Within LDA+SOC, a 2D slab of MoTaSeTe3 (+1% in-plane uniaxial strain perpendicular to the shortest lattice vector) (remark: doubtful) is found to have a work function of 5.18 eV.
Within GGA-PBE, K5NBr2 (P4/mmm, no. 123) is found to have a volume of 34.7 Å³/atom.
Within GGA-PBE, elemental antimony (Sb) (Pm-3m, no. 221) (initial structure: P21/m) (remark: doubtful: it includes the strain energy of another functional's geometry) is found to have an energy relative to the Pm-3m structure of -10.29 meV/atom.
Pt2VSe4Te2 (P-3m1, no. 164) (under biaxial strain of +2% in the (0001) plane, other dimensions fixed) was studied in PBE+D3(BJ), where its mean distance to the nearest neighbour equals 2.603 Å, its shortest distance from Te to its first shell of neighbours equals 2.635 Å and its longest distance from Te to its first shell of neighbours equals 2.635 Å.
Within r2SCAN+D3(BJ), Sn2S3Se (P3m1, no. 156) (under 1 GPa pressure) is found to have a computed smallest direct gap of 1.450 eV.
Within GGA-PBEsol, Zr2Hf3CN4 (R3m, no. 160) (+1% equibiaxial strain in (10-10)) is found to have a lattice constant c of 39.69 Å, a density of 11.01 g/cm³, a mean distance to the nearest neighbour of 2.257 Å, a shortest distance from Hf to its first shell of neighbours of 2.228 Å, a longest distance from Hf to its first shell of neighbours of 2.317 Å and a strain normal to the (10-10) plane of -0.722 %.
Within GGA-PBE, WZ indium monoarsenide (keeping the InP lattice) is found to have a bulk modulus of 80 GPa. As measured, unstrained InAs (F-43m) has a bulk modulus of 57.2 GPa.
WMoS2Se2 (P-6m2) was studied in r2SCAN+D3(BJ)-ATM, where its bulk modulus equals 52 GPa.
ZnCdSi2S6 (R3, no. 146) was studied in GGA-PBEsol (remark: doubtful), where its hole mass (harmonic mean over directions) equals 0.667 m_e.
Sn2Al2FeMn (P-4m2, no. 115) was studied in r2SCAN+rVV10, where its density of states within about 0.2 eV of the Fermi level equals 0.469 states/eV per atom, its spin polarisation near the Fermi level equals -29.16 % and its largest spin moment on one atom equals 3.016 μB.
Within GLLB-SC, a sheet of InS is found to have a computed band gap of 3.32 eV.
Mo3WTe8 (Imm2, no. 44) (-0.5% equibiaxial strain in (010)) was studied in rev-vdW-DF2 (remark: doubtful), where its mean electron effective mass equals 0.47 m_e.
Within PET-OMAD-S (machine-learned potential), a 2D slab of antimony tritelluride (Sb2Te3) (remark: without LO-TO splitting) is found to have a highest zone-center phonon frequency of 173 cm-1.
Within LDA, Mo2SSe2Te (P3m1, no. 156) (+1.5% equibiaxial strain in (0001)) is found to have a hole mass (harmonic mean over directions) of 0.871 m_e.
Within GGA-PBE, Sc2InAlO6 (R3) (-1% biaxial strain in the (0001) plane) is found to have an energy relative to the unstrained cell of 2.894 meV/atom and a mean in-plane stress, positive in tension of -3.861 GPa.
Within GGA-PBEsol, silver(I) sulfide (Ag2S) (Pn-3m, no. 224) is found to have a computed smallest direct gap of 1.660 eV. In the lab, Ag2S (α, P21/c) shows a band gap of 0.9 eV (bulk, approximate value).
Within GGA-PBE, RbCs (P4/mmm, no. 123) (-2.4% equibiaxial strain in (001)) (remark: doubtful) is found to have a lattice constant a of 5.531 Å, a lattice constant c of 6.777 Å, a mean distance to the nearest neighbour of 5.175 Å, a shortest distance from Cs to its first shell of neighbours of 5.175 Å and a longest distance from Cs to its first shell of neighbours of 5.531 Å.
Within MACE-MPA-0+D3(BJ) (machine-learned potential), In4S3Te3 (Cm) (-2% biaxial strain in the (100) plane) is found to have an energy relative to the unstrained cell of 5.781 meV/atom and a mean in-plane stress, positive in tension of -1.798 GPa.
Within AM05, Al2Ni (P-3m1, no. 164) (+0.5% equibiaxial strain in (0001)) (remark: doubtful) is found to have a mean Fermi velocity of 5.779 10⁵ m/s.
Within GGA-PBEsol, ZnCdC4N4S4 (I-4, no. 82) (uniaxial strain ∥ [001]: +2.4%, transverse dimensions constant) is found to have a mean distance to the nearest neighbour of 1.459 Å, a shortest distance from C to its first shell of neighbours of 1.175 Å and a longest distance from C to its first shell of neighbours of 1.175 Å.
Within vdW-DF-cx, molybdenum monophosphide (MoP) (P63/mmc, no. 194) is found to have a formation energy of -0.02 eV/atom.
Within SevenNet-0 (machine-learned potential), InSc4YN6 (C2/m, no. 12) (remark: without LO-TO splitting) is found to have a highest zone-center phonon frequency of 621 cm-1.
Sc4C2Ge (R3m, no. 160) was studied in r2SCAN+rVV10 (remark: doubtful: it includes the strain energy of another functional's geometry), where its formation energy equals -0.33 eV/atom.
CaCu5-type YCu5 (P6/mmm) was studied in r²SCAN, where its volume equals 14.6 Å³/atom. Experimentally, YCu5 (P6/mmm) has a volume of 14.76 Å³/atom (diffraction).
ZnO (F-43m) was studied in GGA-PBEsol, where its bulk modulus equals 146 GPa. When ZnO (P63mc) is measured, the bulk modulus is 139.4 GPa (adiabatic).
Within MACE-MPA-0 (machine-learned potential), Mg3Si2GeN6 (P31m) is found to have a formation energy of -0.75 eV/atom.
Within r²SCAN, In3BN4 (P3m1, no. 156) is found to have a lowest optical phonon at the zone centre (negative if imaginary) of -317.0 cm⁻¹.
Within GGA-PBEsol, HfAl2BaO6 (R32, no. 155) is found to have a formation energy of -2.93 eV/atom.
Ga3InSe4 (P3m1, no. 156) (uniaxially strained by -1.5% along [11-20]) was studied in PBE+D3(BJ), where its computed band gap equals 0.68 eV.
W4S3Se4Te (P3m1, no. 156) (under 2 GPa pressure) was studied in GW (G₀W₀@PBE), where its computed band gap equals 0.90 eV.
Within vdW-DF, TaCdO3 (Pm-3m, no. 221) (remark: without LO-TO splitting) is found to have a highest zone-center phonon frequency of 509 cm-1.
Nb3TaSe8 (P2/m, no. 10) was studied in GFN1-xTB (tight binding) (remark: without LO-TO splitting), where its highest zone-center phonon frequency equals 283 cm-1.